{"compound": "Hf1 Nb2 P1", "space_group": "Cmcm", "method": "r²SCAN", "volume [A^3/atom]": 17.4}
{"compound": "Li1 Ni1 Sc2", "space_group": "P4/mmm", "method": "MACE-MPA-0 (machine-learned potential)", "volume [A^3/atom]": 19.0}
{"compound": "BaFePtO6", "space_group": "P-31c", "method": "r²SCAN", "volume [A^3/atom]": 14.4}
{"compound": "B2 strontium sulfide", "system": "at 1.5 GPa", "method": "AFQMC", "volume [A^3/atom]": 23.3, "measured": "SrS (Fm-3m) at ambient pressure: volume = 27.26 Å³/atom (diffraction)"}
{"compound": "C3H9Br2IS", "space_group": "C2/c", "system": "at 2 GPa", "method": "HSE", "volume [A^3/atom]": 13.7, "measured": "C3H9Br2IS (C2/c) at ambient pressure: volume = 15.46 Å³/atom (293 K, diffraction)"}
{"compound": "In3 Nd3 Pt2", "space_group": "P-62m", "method": "GGA-PBEsol", "volume [A^3/atom]": 24.0}
{"compound": "Cd1 Mo3", "space_group": "Pm-3n", "method": "r²SCAN", "volume [A^3/atom]": 16.3}
{"compound": "C24H12B2N4S4", "space_group": "P-1", "system": "at 0.5 GPa", "method": "r2SCAN+D4", "volume [A^3/atom]": 11.8, "measured": "C24H12B2N4S4 (P-1) at ambient pressure: volume = 12.65 Å³/atom (173 K, diffraction)"}
{"compound": "Co11 Si5", "space_group": "Pm-3m", "method": "MACE-MPA-0 (machine-learned potential)", "volume [A^3/atom]": 10.7}
{"compound": "C4H12Pb", "space_group": "Pnma", "method": "r2SCAN+D3(BJ)", "volume [A^3/atom]": 10.0}
{"compound": "Au2 Cr1 Pd9", "space_group": "I4/mmm", "system": "I4/mmm-ordered, unlike-pair fraction 67%", "method": "MACE-MPA-0 (machine-learned potential)", "volume [A^3/atom]": 15.8}
{"compound": "Au4Co3IrTe8", "space_group": "R-3m", "method": "r²SCAN", "volume [A^3/atom]": 25.3}